Simulation summary

## Pb5S2I6 (space group C2/m, #12)
PBE results
volume per atom: 39.0 Å3/atom
measured: volume 35.26 Å³/atom (diffraction)

## alpha-Li2O
r²SCAN results
heat of formation: -1.98 eV per atom
measured: formation enthalpy -594 kJ/mol (298 K)

## chalcopyrite ZnGeP2
BEEF-vdW results
bulk modulus: 71 GPa
measured: bulk modulus 79 GPa (energy-dispersive x-ray diffraction in a diamond anvil cell)

## lithium calcium osmium oxide (LiCa3OsO6) (space group R-3c, #167)
revPBE+D3 results
lattice parameter along the a axis: 9.236 Å
c lattice constant: 10.698 Å
measured: a = 9.274, c = 10.78 Å (290 K, diffraction)

## Nb-Au compound Nb3Au (space group Pm-3n, #223)
revTPSS results
heat of formation: -0.11 eV per atom

## rock-salt SrO (space group Fm-3m)
PBE results
shear modulus (isotropic average): 55.3 GPa
E_iso: 136 GPa
isotropic Poisson's ratio: 0.232
second-order elastic constant C11: 160 GPa
second-order elastic constant C12: 46.9 GPa
second-order elastic constant C13: 46.9 GPa
measured: shear modulus 58.7 GPa, Young's modulus 146.9 GPa (240 K, Hill average of single-crystal elastic constants), Poisson's ratio 0.21 (cubic, 293 K, polycrystal average from single-crystal data), C11 160.1 GPa (cubic, single crystal, 300 K), C12 46 GPa (rocksalt)

## alpha-SnSe (space group Pnma, #62)
HSE06 results
calculated direct gap E_g^dir: 1.39 eV
measured: smallest direct gap 1.3 eV (bulk)

## CsInCl3 (space group I4/m)
SCAN results
volume per atom: 32.0 Å3/atom

## barium chromium oxide (Ba3Cr2O8) (space group R-3m, #166)
B3LYP results
calculated energy gap: 2.38 eV

## wurtzite-derived Zn2PN3, using the r²SCAN-relaxed structure
r2SCAN with independent particles and HSE06's gap, where absorption reaches 1 per μm results
remark: by direct transitions alone, 0.88 eV above the indirect gap
calculated optical band gap energy: 5.05 eV
measured: band gap 4.2 eV (powder, N K-edge X-ray emission and absorption spectroscopy)

## spinel ZnFe2O4 (space group Fd-3m, #227), at the r2SCAN+U geometry
HSE06 results
calculated direct gap E_g^dir: 2.86 eV
measured: smallest direct gap 2.33 eV (spinel, ceramic, optical, partially inverted spinel, diffuse reflectance)

## L21 Ni2TiGa
BLYP results
lattice parameter along the a axis: 5.978 Å
measured: a = 5.88 Å (diffraction)